PET-OMat-S (machine-learned potential) gives a substitutional aluminum impurity at the silicon site in CoNiSi$_4$ (space group P4/mmm) (-1% (001) epitaxial strain, dopant fraction 1/16) a substitution energy of -0.2 eV.
SCAN gives a (0 1 0) slab of ordered In$_{0.5}$Ga$_{0.5}$N (space group Cm) (film thickness 6.7 Å) a calculated band gap of 1.1 eV. Experimentally, In0.5Ga0.5N (alloy, wurtzite, P63mc) has a band gap of 1.75 eV (film, 295 K, optical absorption).